Calculated properties

Calculations on intermetallic Sc3MgGa2 in P4/mmm with DFT-PBEsol yield a second-order elastic constant C33 of 83.23 GPa, a second-order elastic constant C44 of 74.18 GPa and a ν_H of 0.277.
With r²SCAN+D3(BJ), we obtain for anatase TiO2 in I41/amd a mean atomic volume of 11.3 Å³ per atom. Measurements on it find a volume of 11.37 Å³/atom (298 K, diffraction).